First-principles data

compound; symmetry; case; method; remark; result; experiment
rhombohedral Ti-Co-Ni compound Ti2Co3Ni; R-3m; Sc-for-Ti substitution (Sc(Ti)), sublattice concentration 1/8; MVS; -; "spin polarization near EF -35.16 %; total spin magnetic moment of the cell 12.21 μ_B; max. atomic spin moment ms 1.643 μ_B"; -
hexagonal Hf2S (hafnium sulfide); P6_3/mmc; (11-20) slab, 5.0 Å thick; DFT (PBEsol); -; work function φ 3.56 eV; -
monoclinic RuSeTe; P2_1/c; (100) slab, 12.3 Å thick; HISS+SOC; -; calculated lowest direct band-gap energy E_dir 1.925 eV; -
monoclinic AlGa2PAs2; C2; Pb-for-Ga substitution (Pb(Ga)) (next to 3 As and 1 P), sublattice concentration 1/12; DFT-LDA; doubtful: it includes the strain energy of another functional's geometry; energy of substitution 1.94 eV; -
trirutile-type NiSb2O6; -; -; HSE06 hybrid DFT; -; calculated bandgap energy 2.65 eV; NiSb2O6 (tetragonal trirutile, P42/mnm): band gap 3.2 eV (powder, nanostructure, UV-vis absorption)
tetragonal Ca-Zn-Ga-Al compound Ca2ZnGa3Al4; P-4m2; Sn-for-Ga substitution (Sn(Ga)) (4-fold site), sublattice concentration 1/12; HSE06 hybrid DFT; -; density of states within about 0.4 eV of the Fermi energy 0.198 states/eV per atom; -
PdAgF4 (palladium silver fluoride); -; (100)-oriented film, ~11 Å thick ({110} of the parent tetragonal lattice), outermost F replaced by Br; r2SCAN meta-GGA; -; density of states within about 0.2 eV of the Fermi energy 0.413 states/eV per atom; -
K2PdS2; Immm; (100) surface, 10.8 Å film; HSE06 hybrid DFT; -; electron affinity χ 2.18 eV; -
orthorhombic Ag3PSe4; Pmn2_1; -; r2SCANh; -; "calculated maximum bandgap in the neighbourhood of the Fermi energy 1.463 eV; calculated HOMO-LUMO energy gap ΔEHL 1.463 eV"; -
monoclinic HgPbBaO2Br2; Cm; (010) slab, 4.1 Å thick; HSE06 hybrid DFT; -; electron affinity χ 2.30 eV; -
triclinic Zr3Ca3Te3S2O16; P1; distant pair; HSE06 hybrid DFT; -; "calculated maximum bandgap in the neighbourhood of the Fermi energy 3.232 eV; calculated HOMO-LUMO energy gap ΔEHL 3.232 eV; binding energy Eb of the defect pair (negative for attraction) -0.148 eV"; -
monoclinic InSbSe; Cm; 2D sheet, layer number N = 1; HSE03; -; calculated bandgap energy 1.85 eV; -
orthorhombic Sn2Ca7GeN2; Cmmm; neutral vacant Ca site (Va(Ca)) (site 3 of 4), 24-atom cell, chemical potentials of the pure elements; r2SCAN+SOC; doubtful: it includes the strain energy of another functional's geometry; formation energy 3.36 eV; -
V-Rh compound VRh; -; (001)-oriented film, film thickness ~13 Å, plane indexed on the ordered lattice; v2-sregTM; -; work function φ 4.88 eV; -
tetragonal Mo-Ir-Al compound MoIr5Al4; P4/mmm; neutral vacant Ir site (Va(Ir)) (site 3 of 3), 40-atom cell, chemical potentials of the pure elements; r2SCAN meta-GGA; -; formation energy 1.61 eV; -
Ti2Co3Ga; P-3m1; (10-10) surface, 7.1 Å film; MACE-MPA-0 (machine-learned potential); -; surface energy γ 2.18 J/m²; -